Calculated properties

Task: estimate the rigid-ion Morse (force field) result for GeSi3O8 (space group Cmmm).
Answer: volume 9 Å³ per atom

Task: estimate the DFT-PBEsol result for ordered Pd2Ge0.25Si0.75 (space group #6).
Answer: volume 14 Å³ per atom

Task: estimate the DFT-PBE result for A15 V3Sb (space group Pm-3n).
Answer: volume 15 Å³ per atom
Measurements on it find a volume of 14.71 Å³/atom (diffraction).

Q: What does DFT-PBEsol give for Na4AuBiS4 (space group C2/m) (-3.6% uniaxial strain along [010])?
A: The volume is 24 Å³ per atom.

Q: What does DFT-PBE give for Er5Co3B (space group #193)?
A: The volume is 20 Å³ per atom.

Q: What does PBE+D3(BJ) give for Hf3S4Se2 (space group Cm) (+0.5% biaxial strain in the (010) plane)?
A: The volume is 23 Å³ per atom.

Q: What does PET-OMAD-S (machine-learned potential) give for ordered InP0.25Sb0.75 (space group #25)?
A: The volume is 32 Å³ per atom.

Q: What does PET-OMAD-S+D3(BJ) (machine-learned potential) give for cubic cesium cadmium chloride (ε_biax = +3% in the (001) plane)?
A: The volume is 28 Å³ per atom.
Experiment gives unstrained CsCdCl3 (Pm-3m) a volume of 28.12 Å³/atom (diffraction).